Comparing methods with experiment: net moment

### M-type hexaferrite BaFe12O19
| source | value | notes |
|---|---|---|
| PBE0 | 0.625 μB/atom | calculated |
| PBEsol | 0.511 μB/atom | calculated |
| PBE | 0.623 μB/atom | calculated |
| measured | 0.625 μB | saturation moment per atom, M-type hexaferrite, magnetoplumbite |

### SmMn2Ge2 (I4/mmm)
| source | value | notes |
|---|---|---|
| r²SCAN | 2.731 μB/atom | calculated |
| HSE06 | 2.754 μB/atom | calculated |
| PBEsol+SOC | 1.902 μB/atom | calculated |
| measured | 0.74 μB | saturation moment per atom, tetragonal ThCr2Si2-type, FM-2, single crystal, 2 K, vibrating sample magnetometry |
| measured | 0.82 μB | saturation moment per atom, ThCr2Si2-type body-centred tetragonal, single crystal, SQUID magnetometry |
| measured | 0.68 μB | saturation moment per atom, powder, 1.5 K, magnetisation to 7 T |

### quaternary Heusler MnCoNiSn
| source | value | notes |
|---|---|---|
| SCAN | 1.493 μB/atom | calculated |
| r²SCAN | 1.492 μB/atom | calculated |
| HISS | 1.531 μB/atom | calculated |
| measured | 1.2 μB | saturation moment per atom, 5 K, magnetisation isotherm to 50 kOe |

### Mn2PdIn (F-43m)
| source | value | notes |
|---|---|---|
| PBEsol | 0.115 μB/atom | calculated |
| MS-PBEl | 0.073 μB/atom | calculated |
| LDA (VWN) | 0.137 μB/atom | calculated |
| measured | 0.115 μB | saturation moment per atom, polycrystal, 2 K, SQUID magnetometry |

### U3Cu4Ge4 (Immm)
| source | value | notes |
|---|---|---|
| r²SCAN | 0 μB/atom | calculated |
| measured | 0.464 μB/atom | along a, on a single crystal |

### UMn2Ge2 (I4/mmm)
| source | value | notes |
|---|---|---|
| PBE | 0.264 μB/atom | calculated |
| LDA | 0.96 μB/atom | calculated |
| HSE06 | 1.981 μB/atom | calculated |
| measured | 1.2 μB/atom | roughly, at a low temperature, by pulsed-field magnetisation, on a single crystal |

### GdPt (Pnma)
| source | value | notes |
|---|---|---|
| r²SCAN | 3.645 μB/atom | calculated |
| PBE | 0 μB/atom | calculated |
| HSE06 | 3.58 μB/atom | calculated |
| measured | 3.35 μB | saturation moment per atom, polycrystal, 4.2 K, spontaneous magnetization |

### cubic Laves phase LuFe2
| source | value | notes |
|---|---|---|
| PBE | 1.013 μB/atom | calculated |
| r²SCAN | 1.24 μB/atom | calculated |
| HSE06 | 1.47 μB/atom | calculated |
| measured | 0.99 μB | saturation moment per atom, 4.2 K, saturation magnetization |
| measured | 1 μB | saturation moment per atom, upper end of the range 2.85-3.00 quoted from two earlier measurements |
| measured | 0.95 μB | saturation moment per atom, lower end of the range 2.85-3.00 quoted from two earlier measurements |
| measured | 0.967 μB | saturation moment per atom |